First-principles data

Within hybrid DFT (HSE06), kesterite Ag₂ZnSiS₄ is found to have a volume of 21.0 Å³ per atom.
Within hybrid DFT (HSE06), Sc₄CSb₂ (I4/mmm, tetragonal) is found to have a volume of 20.8 Å³ per atom.
Within PET-MAD-S 1.6 (machine-learned potential), Mg₃HgZn₄Se₈ (P3m1, trigonal) (ε_biax = -2% in the (0001) plane) is found to have a volume of 24.3 Å³ per atom.
lanthanum orthoarsenate (I4₁/a, tetragonal) was studied in DFT (r2SCAN), where its volume equals 13.3 Å³ per atom.
Within DFT-PBEsol, CsTmS2 (R-3m) (-1% biaxial strain in the (0001) plane) is found to have a volume of 27.2 Å³ per atom.
Within DFT-PBEsol, BaZnC₂O₆ (R-3m, rhombohedral) is found to have a volume of 12.1 Å³ per atom.
RaIrPtSe₆ (P312, trigonal) was studied in PET-MAD-S 1.6 (machine-learned potential) (remark: doubtful: it relaxed to a cell whose proportions differ from the given one's by over 8%), where its volume equals 29.3 Å³ per atom.
Within DFT (r2SCAN), MnPt₂Ni₃ (Pmmm, orthorhombic) (at p = 4 GPa) is found to have a volume of 12.6 Å³ per atom.
Within PET-MAD-S 1.6 (machine-learned potential), Au₅Li₄ (I4/mmm, tetragonal) is found to have a volume of 16.5 Å³ per atom.
TiMo₅Al₂ (P-4m2, tetragonal) was studied in SevenNet-l3i5 (machine-learned potential), where its volume equals 15.4 Å³ per atom.
WFe₂Ni (P4/mmm, tetragonal) (ε_biax = -1.6% in the (001) plane) was studied in DFT (r2SCAN), where its volume equals 11.7 Å³ per atom.
Sr₃C (Cmme, orthorhombic) was studied in optB88-vdW, where its volume equals 36.8 Å³ per atom.
Within hybrid DFT (HSE06), AgCu₂In₅ (Cm, monoclinic) is found to have a volume of 20.9 Å³ per atom.
Within DFT-PBEsol, Ta₃Nb₂C₅ (Immm, orthorhombic) is found to have a volume of 11.0 Å³ per atom.
Ba2LaTaO6 (R-3) was studied in DFT-PBEsol, where its volume equals 15.9 Å³ per atom.
Ba₄RhP (C2/m, monoclinic) (ε_biax = -0.8% in the (001) plane) was studied in MACE-MPA-0 (machine-learned potential), where its volume equals 47.4 Å³ per atom.
Within DFT (r2SCAN), Mg2Pb3Se3S2 (Imm2) is found to have a volume of 25.0 Å³ per atom.
Within rev-vdW-DF2, 3R-molybdenum(IV) selenide is found to have a volume of 20.5 Å³ per atom.
When YTaO4 (P2/c) is measured, the volume is 12.21 Å³/atom (diffraction). Within DFT (r2SCAN), M'-yttrium orthotantalate is found to have a volume of 12.3 Å³ per atom.
Within SOGGA, Sc₂Al₃BN₆ (R3, rhombohedral) (ε_biax = +3% in the (0001) plane) is found to have a volume of 10.7 Å³ per atom.
Within rev-vdW-DF2, Cu₂MoSe₄ (C2, monoclinic) (remark: doubtful: it relaxed to a cell whose proportions differ from the given one's by over 8%) is found to have a volume of 22.7 Å³ per atom.
Within SOGGA, Sn₇Si₂C (R3m, rhombohedral) is found to have a volume of 27.6 Å³ per atom.
Within hybrid DFT (HSE06), BiCsSe2 (R-3m) is found to have a volume of 34.1 Å³ per atom.
Within DFT (r2SCAN), CsLaPbF6 (P31c) (P3 order with 100% unlike pairs) is found to have a volume of 17.4 Å³ per atom.